First-principles data

| compound | symmetry | theory | remark | result | experimental value |
|---|---|---|---|---|---|
| Cs2SnI6 double perovskite | - | HSE06, corrected for spin-orbit coupling | - | calculated bandgap 1.00 eV | - |
| gamma-Si3N4 | Fd-3m | r²SCAN+D3 | - | P-wave velocity 13.1 km s⁻¹; shear wave velocity 8.27 km s⁻¹; θD 1331 K | longitudinal speed of sound = 12.55 km/s (cubic spinel (gamma), ceramic, Brillouin scattering), transverse speed of sound = 7.84 km/s (cubic spinel (gamma), ceramic, Brillouin scattering); Si3N4 (phase not stated): Debye temperature = 1150 K |
| A7 Sb | - | SCAN | - | a-axis length 4.341 angstrom; unit-cell parameter c 10.896 angstrom | a = 4.307, c = 11.273 Å (rhombohedral, hexagonal axes) |
| BaMnO3 | P63mc | RPBE | the highest polar mode's | Γ-point TO mode frequency 630 1/cm | - |